DFT results

| crystal | symmetry | experimental value | method | bulk elastic modulus [GPa] |
|---|---|---|---|---|
| KF | #225 | bulk modulus 30.7 GPa (298 K, compressibility) | r2SCAN meta-GGA | 35 |
| willemite-type Zn₂GeO₄ | - | bulk modulus 117.8 GPa (powder, 295 K, synchrotron X-ray diffraction in a diamond anvil cell) | r2SCAN meta-GGA | 122 |
| In₂BaO₄ | #14 | - | r²SCAN+rVV10 | 132 |
| HoS₂ | #2 | - | r2SCAN meta-GGA | 47 |
| Zr₃MgN₄ | #221 | - | GGA-PBEsol | 247 |
| Cs2HgZn2GeTe6 | C2/c | - | r2SCAN meta-GGA | 21 |
| VTaO₅ | #62 | - | r²SCAN+D4 | 121 |
| VCuLi₂S₄ | #16 | - | r2SCAN meta-GGA | 19 |
| Cu₄CaAs₂ | #166 | - | r2SCAN meta-GGA | 90 |
| PtNiO₄ | #65 | - | r²SCAN+U | 181 |
| Be₂CaN₂ | #140 | - | r2SCAN meta-GGA | 121 |
| CsAlSb4 | Pnma | - | r²SCAN+rVV10 | 26 |
| La3Th | Pm-3m | - | r2SCAN meta-GGA | 29 |
| Hg₂KF₅ | #14 | - | r2SCAN meta-GGA | 61 |
| ZnB₂S₄ | #82 | - | r²SCAN+rVV10 | 91 |
| Al₃Zn₅Li₃ | #156 | - | r2SCAN meta-GGA | 60 |
| ZnCdHg₂S₄ | #82 | - | r²SCAN+rVV10 | 67 |
| InRh₂Sc | #123 | - | r2SCAN meta-GGA | 164 |
| Nb₂SrCN₂ | #194 | - | r2SCAN meta-GGA | 222 |
| Mg₇Sr₄LiON₇ | #156 | - | r2SCAN meta-GGA | 98 |
| Bi₁₂Sn₇Sr₁₂K₄ | #218 | - | r²SCAN+rVV10 | 23 |
| ScOI | #12 | - | r²SCAN+rVV10 | 37 |
| orthorhombic NiTiSi | - | - | r2SCAN meta-GGA | 187 |
| MgSiTeO₆ | #102 | - | r2SCAN meta-GGA | 217 |